DFT results

Task: estimate the optB88-vdW result for Mg2Sc2Pd3Pt9 in Cm, #8 (ordering with Cm symmetry, 33% of pairs unlike) (remark: doubtful: it includes the strain energy of another functional's geometry).
Answer: E_f -0.8 eV atom⁻¹

Task: estimate the DFT-r2SCAN result for CsAuZnSe2 in Cmme, #67.
Answer: m_h* (harmonic average over directions) 0.717 mₑ

Task: estimate the PET-OMAD-S (machine-learned potential) result for ScHf2VC4 in P2/m, #10.
Answer: G_H 167.6 GPa, E_VRH 405.0 GPa, Poisson's ratio (Voigt–Reuss–Hill average) 0.208, polycrystalline longitudinal elastic wave velocity v_l 7.015 km/s, v_t (polycrystal) 4.258 km/s and Debye temperature Θ_D from the average sound velocity 625.1 K

Task: estimate the DFT-PBEsol result for Pt5Al in Cmmm, #65.
Answer: G_H 86.51 GPa, E_VRH 233.9 GPa, Poisson's ratio (Voigt–Reuss–Hill average) 0.352, polycrystalline longitudinal elastic wave velocity v_l 4.482 km/s, v_t (polycrystal) 2.143 km/s and Debye temperature Θ_D from the average sound velocity 292.7 K

Q: What does optPBE-vdW give for BaIn6Si2 in P4/mmm?
A: The atomic volume is 28 Å³ per atom.

Q: What does DFT-r2SCAN give for Tl6WO12 in R-3 (+6.75% shear strain between [11-20] and [0001])?
A: The energy at which optical absorption first reaches 10 per micrometre is 2.355 eV, the R(589 nm) is 24.13 %, the refractive index at a wavelength of 589 nm is 2.891, the k at 589 nm is 0.320, the refractive index at a wavelength of 193 nm is 1.552 and the k at 193 nm is 0.928.

Task: estimate the r²SCAN+rVV10 result for Ge2Bi2S2Te3 in R3m, #160 (+0.8% (0001) biaxial strain).
Answer: atomic volume 29 Å³ per atom

Q: What does MACE-MPA-0 (machine-learned potential) give for Y4SeO2 in R-3m?
A: The bulk modulus K is 87 GPa.

Task: estimate the DFT-PBEsol result for SrMnSeO6 in P312, #149 (constrained to the SrMnSO6 lattice).
Answer: average nearest-neighbor distance 1.868 Å and mean Se-site bond distance (CN = 6) 1.792 Å

Task: estimate the SevenNet-0 (machine-learned potential) result for ErTi2Ga4 in I4/mmm, #139 (+1% (001) biaxial strain).
Answer: atomic volume 18 Å³ per atom
Experimentally, unstrained ErTi2Ga4 (I4/mmm) has a volume of 17.57 Å³/atom (diffraction).

Q: What does mTASK give for PtZn2Ge in P6_3/mmc, #194 (remark: doubtful: the k-mesh, or the interpolation on it, may be too coarse)?
A: The near-Fermi-level density of states (DOS, window half-width ≈ 0.2 eV) is 0.157 states/eV per atom.

Q: What does r²SCAN-L give for NiAl (nickel monoaluminide) in P2_13, #198 (remark: doubtful: it includes the strain energy of another functional's geometry)?
A: The E_f is -0.6 eV atom⁻¹.
As measured, NiAl (Pm-3m) has a formation enthalpy of -118.5 kJ/mol (298 K).

Task: estimate the HSEsol result for TiV4Mo in F-43m.
Answer: calculated bandgap energy 0.0 eV

Q: What does DFT-r2SCAN give for TaVIr2 in I4mm, #107?
A: The near-Fermi-level density of states (DOS, window half-width ≈ 0.4 eV) is 0.891 states/eV per atom.

Q: What does DFT-PBEsol give for ordered Ba0.5Sr0.5TiO3 in P4mm, #99 (-0.8% (001) biaxial strain)?
A: The total (electronic + ionic) dielectric constant is 200.
When unstrained Ba0.5Sr0.5TiO3 (alloy, Pm-3m) is measured, the static permittivity is 1908 (at 1 kHz).

Task: estimate the DFT-r2SCAN result for Zn4GeSTe4 in I4mm.
Answer: atomic volume 24 Å³ per atom